DFT results

orthorhombic AlAg in No. 63 by DFT-r2SCAN (remark: doubtful) -> unit cell dimension b 10.45 angstrom
orthorhombic ZnCo in No. 59 by DFT-PBEsol (remark: doubtful) -> unit cell dimension b 3.357 angstrom, length of lattice vector c 5.354 angstrom
triclinic C₁₁H₁₂FIN₄O₃ in No. 1 by r2SCAN+D3(BJ) -> unit cell dimension b 6.825 angstrom, length of lattice vector c 8.990 angstrom, D_calc 2.068 g/cm³, nearest-neighbor distance averaged over all atoms 1.177 angstrom, min. C–1NN distance 1.075 angstrom, longest center-to-vertex distance in the C coordination polyhedron 1.430 angstrom [experiment: a = 5.26, b = 7.157, c = 9.013 Å (single crystal, 293 K, single-crystal X-ray diffraction, on the paper's own axes)]
CO2 in Pnma by HSE06+D3 (remark: doubtful: two programs disagree under rev-vdW-DF2) -> unit cell dimension b 5.291 angstrom
monoclinic C₇H₁₀O₅ in No. 4, at 1 GPa by r2SCAN+D3(BJ) (remark: doubtful: two programs disagree under rVV10) -> unit cell dimension b 7.548 angstrom, relative volume variation -6.314 %
triclinic C₃₈H₄₀Cl₆N₆O₂S₂ in No. 2 by rVV10 (remark: doubtful) -> unit cell dimension b 9.837 angstrom [experiment: a = 8.365, b = 10.028, c = 14.09 Å (single crystal, 173 K, single-crystal X-ray diffraction, on the paper's own axes)]
monoclinic C₆H₄BrNO in No. 4 by r2SCAN+D3(BJ) (remark: doubtful: two programs disagree under rVV10) -> unit cell dimension b 3.828 angstrom [experiment: a = 6.436, b = 3.837, c = 12.878 Å (single crystal, 100 K, single-crystal diffraction, on the paper's own axes)]
monoclinic C₁₀F₈ in No. 14 by r2SCAN+D3(BJ) -> unit cell dimension b 6.087 angstrom, D_calc 2.085 g/cm³, nearest-neighbor distance averaged over all atoms 1.339 angstrom, lattice angle β of the conventional cell 116.6 deg, min. F–1NN distance 1.325 angstrom, longest center-to-vertex distance in the F coordination polyhedron 1.336 angstrom
AgCuO2 in P21/c by DFT-r2SCAN -> unit cell dimension b 3.267 angstrom, length of lattice vector c 5.121 angstrom, D_calc 7.302 g/cm³, nearest-neighbor distance averaged over all atoms 1.934 angstrom, lattice angle β of the conventional cell 108.4 deg
C6H13ClN2 in Cmc21, at 1 GPa by r2SCAN+D3(BJ) -> unit cell dimension b 10.03 angstrom, length of lattice vector c 9.596 angstrom, D_calc 1.489 g/cm³, nearest-neighbor distance averaged over all atoms 1.143 angstrom, min. H–1NN distance 1.054 angstrom, longest center-to-vertex distance in the H coordination polyhedron 1.090 angstrom [experiment: C6H13ClN2 (Cmc21): a = 7.263, b = 10.065, c = 10.079 Å (120 K, diffraction, on the paper's own axes)]